Computed values

Task: estimate the vdW-DF3-opt2 result for Br3 Ga1 [P2<sub>1</sub>/c].
Answer: V/N 31 Å³/atom
As measured, it has a volume of 32.76 Å³/atom (diffraction).

Q: What does PBE+D3 give for half-Heusler ZrCoSb?
A: The second-order elastic constant C<sub>33</sub> is 292 GPa, the second-order elastic constant C<sub>44</sub> is 73.5 GPa and the second-order elastic constant C<sub>66</sub> is 73.5 GPa.

Q: What does PBE0 give for TiFe [Pm-3m]?
A: The lattice parameter a is 3.070 Å.
Experimentally, it has a = 2.979 Å.

Task: estimate the HSEsol result for Ba1 O9 Ti4 [Pmmn].
Answer: theoretical smallest direct band-gap energy E<sub>g</sub>,dir 4.76 eV

Q: What does optB88-vdW, Reuss's bound, as under hydrostatic pressure give for kieserite-type FeSO<sub>4</sub>·H<sub>2</sub>O?
A: The B<sub>0</sub> is 50 GPa.
Experimentally, FeSO4·H2O (C2/c) has a bulk modulus of 45 GPa (high-pressure diffraction).

Task: estimate the revPBE+D3 result for gamma-CuI [F-43m].
Answer: zone-center TO phonon frequency 151 cm⁻¹
Measurements on CuI (F-43m) find a zone-centre TO phonon of 127 cm⁻¹.

Task: estimate the revPBE+D3 result for B19 TiPd [Pmma].
Answer: lattice parameter a 4.502 Å, cell parameter along the b axis 2.733 Å and unit-cell edge length c 4.789 Å
When TiPd (Pmma) is measured, a = 4.56 Å (powder, X-ray diffraction, on the paper's own axes).

Task: estimate the PBEsol result for Cs1 Cu2 I3 [Cmcm].
Answer: heat of formation -0.6 eV atom⁻¹

Task: estimate the vdW-DF-cx result for rock-salt YbS (remark: the same as its TO mode, since it is a metal in this method).
Answer: ω<sub>LO</sub>(Γ) 240 cm⁻¹
In the lab, YbS (Fm-3m) shows a zone-centre LO phonon of 272 cm⁻¹ (IR).

Task: estimate the BLYP result for neighborite (NaMgF<sub>3</sub>).
Answer: B<sub>0</sub> 66 GPa
In experiments on it, the bulk modulus is 81 GPa (orthorhombic perovskite, powder, XRD equation of state).

Q: What does r²SCAN+rVV10 give for rutile NiF<sub>2</sub>?
A: The V/N is 11 Å³/atom.
Measurements on NiF2 (P42/mnm) find a volume of 11.11 Å³/atom (diffraction).

Task: estimate the HSE06+D3 result for sinoite (Si<sub>2</sub>ON<sub>2</sub>).
Answer: lattice parameter a 8.831 Å, cell parameter along the b axis 5.451 Å and unit-cell edge length c 4.823 Å
Measurements on it find a = 8.872, b = 5.492, c = 4.849 Å (diffraction, on the paper's own axes).

Task: estimate the optB86b-vdW result for K2B4O7 [P-1].
Answer: lattice parameter a 6.502 Å, cell parameter along the b axis 9.546 Å, unit-cell edge length c 10.410 Å, unit-cell parameter α 89.45 degrees, lattice angle β 77.17 degrees and unit cell angle ∠(a, b) 78.69 degrees

Task: estimate the r²SCAN+D3 result for stibiocolumbite (NbSbO<sub>4</sub>).
Answer: ε(0) 63

Task: estimate the HSE06+D3 result for Ni [Fm-3m].
Answer: magnetic moment per atom 0.8 μB per atom
In experiments on it, the saturation moment per atom is 0.616 μB (fcc, ground state, T = 0).

Task: estimate the HSE06+D3 result for Ba3 Mg1 Nb2 O9 [P-3m1].
Answer: V/N 13 Å³/atom
In the lab, it shows a volume of 13.64 Å³/atom (diffraction).

Q: What does r2SCAN give for GdPt [Pnma]?
A: The atomisation energy per atom is 6.12 eV atom⁻¹.

Task: estimate the HSE06+D3 result for Al2 H2 O6 Si1 [Pnma].
Answer: theoretical energy band gap 7.7 eV

Task: estimate the MS2 result for Al1 Pd2 [Pnma].
Answer: V/N 14 Å³/atom

Q: What does HSE06+D3 give for mullite-type Bi<sub>2</sub>Fe<sub>4</sub>O<sub>9</sub> (remark: D3 may have made this false)?
A: The spin magnetic moment of Fe is 3.98 μ_B and the spin magnetic moment of O is 0.18 μ_B.
As measured, it has an ordered moment of 3.73 μB (single crystal, for Fe, 15 K, single-crystal neutron diffraction).

Task: estimate the MS2 result for ferroelectric LiTaO<sub>3</sub>.
Answer: heat of formation -2.7 eV atom⁻¹
Experiment gives LiTaO3 (R3c) a formation enthalpy of -1419.2 kJ/mol (hexagonal, 298 K).

Q: What does r²SCANh give for La2MgTiO6 [P21/c]?
A: The theoretical smallest direct band-gap energy E<sub>g</sub>,dir is 4.64 eV.

Q: What does HSE06 give for mullite-type BiMn<sub>2</sub>O<sub>5</sub> (r2SCAN+D3 geometry) (remark: on the structure from r²SCAN+D3)?
A: The high-frequency dielectric constant ε<sub>∞</sub> is 6.36.

Task: estimate the B3LYP result for beryllonite (NaBePO4) [P21/c] (remark: of the electrons alone, at long wavelengths).
Answer: refractive index 1.54 and birefringence 0.00930
Experimentally, it has a refractive index of 1.55 (beryllonite, at 589 nm, birefringent) and a size of the birefringence of 0.009 (beryllonite, single crystal, at 589 nm).